formula; symmetry; system; functional; remark; result; lab value
O3-NaTiO2; R-3m; -; GGA-PBE; doubtful; "spin polarisation near the Fermi level 13.93 %; largest spin moment on one atom 0.275 μB"; -
antifluorite potassium hexabromoosmate; -; Se at the Br position (Se_Br), substituted fraction x = 1/24; r²SCAN; -; "spin polarisation near the Fermi level -47.37 %; net spin moment of the cell 6.789 μB; largest spin moment on one atom 1.567 μB"; -
CeRuPO; P4/nmm; (100) surface, 7.9 Å film; GGA-PBEsol; -; "spin polarisation near the Fermi level 58.55 %; largest spin moment on one atom 0.455 μB"; -
indium; -; slab cut parallel to the (001) plane, roughly 7 Å in thickness, outermost In sites occupied by Fe; r²SCAN; -; "spin polarisation near the Fermi level -30.13 %; largest spin moment on one atom 2.987 μB"; -
C14 TiFe2; -; -; GGA-PBE; doubtful; "spin polarisation near the Fermi level -8.33 %; largest spin moment on one atom 1.664 μB"; ordered moment = 1.4 μB (for Fe, the largest, on the 6h site, at 4 K)
FeMn; Pm-3m, #221; (110)-oriented surface, slab thickness = 5.9 Å; WC; -; "spin polarisation near the Fermi level -4.07 %; largest spin moment on one atom 3.146 μB"; -
Ba2Mn3As2O2; I-4m2, #119; Te at the As position (Te_As), substituted fraction x = 1/8; r²SCAN; doubtful: the average over energy may be far from the value at the Fermi level itself, and can even change the other way; spin polarisation near the Fermi level -22.85 %; -
O'3-sodium nickel oxide; -; (100)-oriented surface, slab thickness = 10.1 Å; GGA-PBEsol; doubtful: two programs disagree under PBEsol; spin polarisation near the Fermi level -47.02 %; -
IrCo; -; slab cut parallel to the (001) plane, ~9 Å thick ({311} of the parent cubic lattice), outermost Ir replaced by Pt; GGA-PBEsol; -; "spin polarisation near the Fermi level -40.22 %; largest spin moment on one atom 1.829 μB"; -
CoNi; R-3m, #166; (11-20)-oriented surface, slab thickness = 4.9 Å; GGA-PBEsol; doubtful; spin polarisation near the Fermi level -74.67 %; -
half-Heusler NiMnSb; F-43m, #216; (110)-oriented surface, slab thickness = 10.4 Å; GGA-PBEsol; doubtful: the average over energy may be far from the value at the Fermi level itself, and can even change the other way; spin polarisation near the Fermi level 65.69 %; -
NiAg; Pm-3m, #221; (110)-oriented surface, slab thickness = 8.5 Å; GGA-PBEsol; doubtful; spin polarisation near the Fermi level -73.25 %; -
MoCoSi; F-43m, #216; (110)-oriented surface, slab thickness = 3.9 Å; GGA-PBE; doubtful; spin polarisation near the Fermi level -8.14 %; -
H2CoO2; P-3m1; sheet, 3 layers; r2SCAN+rVV10; -; "spin polarisation near the Fermi level -100 %; largest spin moment on one atom 2.708 μB"; -
PtNiCu2; Cm, #8; -; r²SCAN; doubtful; spin polarisation near the Fermi level -50.62 %; -
2H-BaCoO3; P63/mmc; Sr substituting for Ba, 16.7% Sr; optB88-vdW; -; "spin polarisation near the Fermi level -71.13 %; net spin moment of the cell 6 μB; largest spin moment on one atom 0.777 μB"; -
Ni; Fm-3m; (001) surface, 5.3 Å film; GGA-PBEsol; -; "spin polarisation near the Fermi level -80.37 %; largest spin moment on one atom 0.754 μB"; -
MnZn; Pm-3m; (110) surface, 12.7 Å film; GGA-PBE; "not the ground state; doubtful"; spin polarisation near the Fermi level -52.65 %; -
LaFe4Sb12; Im-3, #204; -; GGA-PBEsol; doubtful: the smearing may have much effect on the result; "spin polarisation near the Fermi level -45.12 %; largest spin moment on one atom 0.362 μB"; -
WVS2Se2; P3m1, #156; -; LDA (VWN); doubtful: the smearing may have much effect on the result; "spin polarisation near the Fermi level -0.84 %; largest spin moment on one atom 0.149 μB"; -
Nb3Co3Ge2Si; P-62m, #189; -; GGA-PBEsol; -; "spin polarisation near the Fermi level -2.25 %; largest spin moment on one atom 0.414 μB"; -
PdAu3; -; slab cut parallel to the (111) plane, roughly 9 Å in thickness, outermost Au sites occupied by Fe; LDA (VWN); -; "spin polarisation near the Fermi level -51.50 %; largest spin moment on one atom 2.886 μB"; -
Fe2Co2PtNi; P4/mmm, #123; (110)-oriented surface, slab thickness = 4.1 Å; GGA-PBEsol; doubtful; spin polarisation near the Fermi level -51.47 %; -
fcc copper; -; substitutional Fe (Fe_Cu), substituted fraction x = 1/27; LDA; -; "spin polarisation near the Fermi level -32.02 %; net spin moment of the cell 3.074 μB; largest spin moment on one atom 2.697 μB"; -